Calculated properties

Experiment gives unstrained SiO2 (amorphous, fused quartz glass) a density of 2.2 g/cm³ (293 K). Experiment gives unstrained SiO2 (β-cristobalite, I-42d) a = 5.07, c = 7.17 Å. At the DFT (r2SCAN) level, beta-cristobalite SiO2 [I-42d] (biaxial ε∥ = -3%, (110) plane) shows a unit-cell parameter a of 4.900 Å, a lattice parameter c of 7.105 Å, a volumetric mass density of 2.341 g/cm3, an average nearest-neighbor distance of 1.611 Å, a minimum first-shell distance around O of 1.611 Å and a longest O bond length in the first coordination shell of 1.612 Å.
Measurements on OsB2 (Pmmn) find a = 2.872, b = 4.684, c = 4.096 Å (diffraction, on the paper's own axes) and a density of 12.83 g/cm³ (orthorhombic, theoretical density from lattice). At the DFT (r2SCAN) level, orthorhombic OsB2 [Pmmn] shows a unit-cell parameter a of 2.877 Å, a cell length b of 4.685 Å, a lattice parameter c of 4.073 Å, a volumetric mass density of 12.81 g/cm3 and an average nearest-neighbor distance of 1.937 Å.
At the DFT (r2SCAN) level, wurtzite Si0.5Ge0.5 [P63mc] (biaxial ε∥ = +3.6%, (0001) plane) shows a unit-cell parameter a of 4.044 Å, a lattice parameter c of 6.402 Å, a volumetric mass density of 3.690 g/cm3, an average nearest-neighbor distance of 2.425 Å, a minimum first-shell distance around Ge of 2.425 Å and a longest Ge bond length in the first coordination shell of 2.460 Å.
Experiment gives Au (fc cubic, Fm-3m) at ambient pressure a density of 19.3 g/cm³ (293 K). Experiment gives Au (fcc, Fm-3m) at ambient pressure a = 4.08 Å. At the DFT (PBEsol) level, Au [Fm-3m] (external pressure of 8 GPa) shows a unit-cell parameter a of 4.027 Å, a volumetric mass density of 20.04 g/cm3, an average nearest-neighbor distance of 2.847 Å, a minimum first-shell distance around Au of 2.847 Å, a longest Au bond length in the first coordination shell of 2.847 Å and a volume change of -4.004 %.
In the lab, ZnS (F-43m) shows a = 5.423 Å (zincblende, 298 K) and a density of 4.102 g/cm³ (β, cubic). At the DFT (PBEsol) level, zinc-blende ZnS [F-43m] shows a unit-cell parameter a of 5.351 Å, a volumetric mass density of 4.225 g/cm3 and an average nearest-neighbor distance of 2.317 Å.
As measured, GeTe (R3m) has a = 4.156, c = 10.663 Å (rhombohedral) and a density of 6.14 g/cm³. At the DFT (PBEsol) level, α-GeTe shows a unit-cell parameter a of 4.156 Å, a lattice parameter c of 10.44 Å, a volumetric mass density of 6.385 g/cm3 and an average nearest-neighbor distance of 2.827 Å.
At the DFT (PBEsol) level, ScInGaN3 [P3m1] shows a unit-cell parameter a of 3.163 Å, a lattice parameter c of 7.628 Å, a volumetric mass density of 6.820 g/cm3 and an average nearest-neighbor distance of 2.204 Å.
According to DFT (PBEsol), ordered Cd0.5Zn0.5Se [P3m1] has a unit-cell parameter a of 4.128 Å, a lattice parameter c of 6.838 Å, a volumetric mass density of 5.523 g/cm3 and an average nearest-neighbor distance of 2.493 Å.
According to DFT (PBEsol), Sc2GaN3 [I4/mmm] (-1.5% strain applied along the [001] axis) has a unit-cell parameter a of 3.135 Å, a lattice parameter c of 12.94 Å, a volumetric mass density of 5.266 g/cm3, an average nearest-neighbor distance of 2.118 Å, a minimum first-shell distance around Sc of 2.115 Å and a longest Sc bond length in the first coordination shell of 2.234 Å.
In the lab, W (Im-3m) shows a = 3.165 Å (powder, X-ray diffraction standard value) and a density of 19.3 g/cm³ (bcc, wire). At the DFT (r2SCAN) level, W [Im-3m] shows a unit-cell parameter a of 3.173 Å, a volumetric mass density of 19.11 g/cm3, an average nearest-neighbor distance of 2.748 Å and an average distance d_avg from W to the 8 nearest atoms of 2.748 Å.
At the DFT (PBEsol) level, Nb2W2CN [P4mm] shows a unit-cell parameter a of 3.121 Å, a lattice parameter c of 7.715 Å, a volumetric mass density of 12.81 g/cm3 and an average nearest-neighbor distance of 2.153 Å.
In the lab, HgS (F-43m) shows a = 5.84 Å (β, zincblende, 298 K) and a density of 7730 kg/m³ (β, 298 K). According to DFT (PBEsol), beta-HgS [F-43m] has a unit-cell parameter a of 5.889 Å, a volumetric mass density of 7.567 g/cm3, an average nearest-neighbor distance of 2.550 Å and a shortest Hg–X distance (X any atom) of 2.550 Å.